PBEsol gives Ga<sub>2</sub>Al<sub>5</sub>P<sub>7</sub> [No. 160] (-1% uniaxial strain along [11-20]) a volume per atom of 20.3 Å^3/atom.

r2SCAN gives ZrNi<sub>8</sub> [No. 139] a volume per atom of 11.6 Å^3/atom.

PET-OMat-S (machine-learned potential) predicts that Mn2Ga5 [P4/mbm] (at 3 GPa) has a volume per atom of 14.5 Å^3/atom. Experiment gives Mn2Ga5 (P4/mbm) at ambient pressure a volume of 15.19 Å³/atom (293 K, diffraction).

PBEsol gives CaMn2O5 [Pmmn] (+3% uniaxial strain along [001]) a volume per atom of 10.5 Å^3/atom.